YbCN3H3 (P63/m): theory against experiment

Volume
- calculated, PBE: 10.48 Å³/atom
- calculated, r²SCAN: 10.08 Å³/atom
- lab: 9.99 Å³/atom (293 K, diffraction)